{"formula": "NbMo", "sg": "R-3m", "xc": "GGA-PBEsol", "E_f [eV atom⁻¹]": 0.27}
{"formula": "Pd3Ni2Sb2", "sg": "Ibam", "xc": "GGA-PBE", "E_f [eV atom⁻¹]": -0.30}
{"formula": "RbMgCrF₇", "sg": "Cmcm", "xc": "PBE+U", "E_f [eV atom⁻¹]": -3.09}
{"formula": "Ag₂Te", "sg": "I4/mmm", "xc": "GGA-PBEsol", "E_f [eV atom⁻¹]": 0.05, "measured": "Ag2Te (P21/c): formation enthalpy -37.3 kJ/mol, or -0.129 eV per atom"}